Calculations on BSb (Fmm2) with rev-vdW-DF2 (remark: doubtful) yield a b of 7.843 Å. In the lab, NaNO2 (Imm2) shows a = 3.518, b = 5.382, c = 5.535 Å (120 K, on the paper's own axes). In the lab, unstrained NaNO2 (Imm2) shows a density of 2.17 g/cm³. Calculations on ferroelectric NaNO2 (+0.5% (010) biaxial strain) with r2SCAN yield a b of 5.370 Å, a c lattice constant of 5.525 Å, a mass density of 2.223 g/cm³, an average nearest-neighbor distance of 1.556 Å and a strain perpendicular to the (010) plane of -0.258 %.